Computed values

DFT-LDA predicts that ordered Sn0.5Ge0.5Se0.5Te0.5 in Pmn21 has a theoretical Eg of 0.17 eV. GFN1-xTB (tight binding) gives ordered Sn0.4Si0.6 in C2/m ([001]–[010] shear strain: +3.6%) a strain energy per atom of 3.095 meV/atom and a τ of 1.103 GPa. DFT (PBEsol) predicts that intermetallic Li3Hg in Fm-3m has a lowest zone-center optical phonon frequency (negative if imaginary) of 171.6 cm^-1. DFT (PBEsol) gives CsCu2Br3 in Cmcm an a-axis lattice constant of 10.38 angstrom, a b lattice parameter of 12.75 angstrom, a lattice parameter c of 5.241 angstrom, a volumetric mass density of 4.782 g/cc and an average nearest-neighbour interatomic distance of 2.618 angstrom. In the lab, CsCu2Br3 (Cmcm) shows a = 9.871, b = 12.348, c = 5.813 Å (diffraction, on the paper's own axes). DFT (PBEsol) predicts that Sc2CoSiN4 in P-6m2 (remark: doubtful) has a maximum atom-resolved spin moment of 1.084 Bohr magnetons. HSE06@PBE gives ordered In0.375Ga0.5Al0.125Se in P3m1 (+2% [1-100] uniaxial strain) a theoretical Eg of 1.11 eV. DFT (PBE) predicts that Ga2Al2N3As in P3m1 (+2% [11-20] uniaxial strain) has an average volume per atom of 13.7 Å³ per atom. r2SCAN meta-GGA gives ordered Cd0.5Zn0.5Se0.5Te0.5 in R3m a theoretical Eg of 1.18 eV. DFT (PBE) predicts that a sheet of Bi3SbTe6 (strained +1.2% along both in-plane axes) has a valence band maximum below the vacuum level of 5.25 eV. r2SCAN meta-GGA gives NiIn2O4 (nickel indium oxide) in I4/mmm (remark: doubtful: two programs disagree under PBEsol) a lattice parameter c of 11.35 angstrom and a mean radius of the first coordination shell around the indium site of 2.040 angstrom. r2SCAN meta-GGA gives Zn2HfSnO6 in R3 (remark: doubtful) a direction-averaged hole mass mh (harmonic mean) of 3.585 mₑ. DFT (PBE) predicts that Sm2Co3C6 (samarium cobalt carbide) in Cmmm has an a-axis lattice constant of 7.610 angstrom, a b lattice parameter of 8.654 angstrom and a lattice parameter c of 3.470 angstrom. WC gives InScN2 in R3m a direction-averaged hole mass mh (harmonic mean) of 0.901 mₑ. TPSS gives FeNiB (iron nickel boride) in Ima2 a magnetization M of 0.82 μB/atom. PET-MAD-S 1.6+D3(BJ) (machine-learned potential) gives ordered Al0.75Sc0.25N in P-43m (-0.8% [110] uniaxial strain) an average volume per atom of 11.3 Å³ per atom. DFT (PBE) gives Ca6TbFe4Sb13 in P4/m a formation energy of -0.48 eV/atom. DFT-LDA gives ordered ZnZr0.5Ti0.5O3 in C2/m a theoretical lowest direct band-gap energy E_dir of 2.433 eV. DFT (PBEsol) predicts that SnPbSi6 (tin lead silicide) in R3m has a theoretical Eg of 0.00 eV. r2SCAN meta-GGA predicts that intermetallic TiTa3Mo4 in Cmm2 has a density of states within about 0.2 eV of the Fermi energy of 0.895 states/eV per atom. DFT-LDA gives Mg in Fm-3m (remark: doubtful) a ⟨vF⟩ of 11.58 10⁵ m/s. DFT (PBEsol) predicts that Ba2OsAlSe6 (barium osmium aluminum selenide) in Fm-3m has an average volume per atom of 24.5 Å³ per atom. PBE+D3(BJ) gives S in P3121 (+1.6% (11-20) biaxial strain) a strain energy per atom of 2.499 meV/atom and an average in-plane stress (tensile positive) of 1.100 GPa. SevenNet-l3i5+D3(BJ) (machine-learned potential) gives cubic K3Bi in Fm-3m (-1% [110] uniaxial strain) a strain energy per atom of 0.126 meV/atom and a uniaxial stress (+ tensile, − compressive) of -0.098 GPa. r2SCAN meta-GGA gives BaN2 in C2/c (-1.2% uniaxial strain along [100]) a maximum first-shell Ba–neighbour separation r_max of 3.051 angstrom and a mean transverse normal strain of 0.415 %.